{"formula": "ZrTiO4", "sg": "#65", "measured": "ZrTiO4 (alloy, Pbcn): band gap 3.65 eV (diffuse reflectance at room temperature)", "xc": "optB88-vdW", "calculated smallest direct gap [eV]": 2.242}
{"formula": "orthorhombic SiP2", "sg": "#55", "case": "+1.5% [010]/[001] shear strain", "measured": "unstrained SiP2 (Pbam): optical gap 1.89 eV (300 K, optical absorption)", "xc": "PBE+D3(BJ)", "calculated smallest direct gap [eV]": 0.639}